Computed values

Task: estimate the r2SCAN result for HgBeTe₂ in I4̄2d.
Answer: volume 28.2 Å³ per atom

Task: estimate the r2SCAN result for Ca$_2$PF in Pmmn.
Answer: volume 21.2 Å³ per atom

Measurements on AsPO4 (Pnma) find a volume of 12.71 Å³/atom (diffraction).
Q: What does HSE06+D3 give for AsPO$_4$ in Pnma?
A: The volume is 12.4 Å³ per atom.

Task: estimate the r2SCAN result for Ni3In7 in Im-3m.
Answer: volume 19.4 Å³ per atom

Task: estimate the r2SCAN result for Rh$_7$Ni$_2$ in P-31m.
Answer: volume 13.2 Å³ per atom

Task: estimate the r2SCAN result for Sc$_3$SbTe$_3$ in Pm-3m.
Answer: volume 28.4 Å³ per atom

Q: What does r2SCAN give for NiP$_4$ in P2$_1$/c?
A: The volume is 15.1 Å³ per atom.

Task: estimate the HSE06 result for CePa2O7 in Immm.
Answer: volume 11.7 Å³ per atom